Compound  Symmetry  Case  measured  Theory  Remark  Result
CaMg$_{2}$CrSe$_{4}$  Fmmm, #69  -  -  PBEsol  not the ground state; doubtful: it relaxed to a cell whose proportions differ from the given one's by over 8%  mean density of states in a window of roughly ±0.4 eV centred on E$_{F}$ 0.274 states/eV per atom; max. atomic spin moment m$_{s}$ 3.462 μ_B
Ba$_{3}$Au$_{2}$Zn$_{2}$P$_{4}$  P-3m1, #164  P = 8 GPa  -  PBEsol  -  mean density of states in a window of roughly ±0.4 eV centred on E$_{F}$ 0.196 states/eV per atom
VMoO5  P4/n  -  ordered moment 0.41 μB (for V, 2 K, neutron powder diffraction)  LDA  -  mean density of states in a window of roughly ±0.4 eV centred on E$_{F}$ 0.245 states/eV per atom; spin polarization around the Fermi energy 22.01 %; max. atomic spin moment m$_{s}$ 0.400 μ_B
Tl2YBiS4  Imma  -  -  HSE06  -  mean density of states in a window of roughly ±0.4 eV centred on E$_{F}$ 0.203 states/eV per atom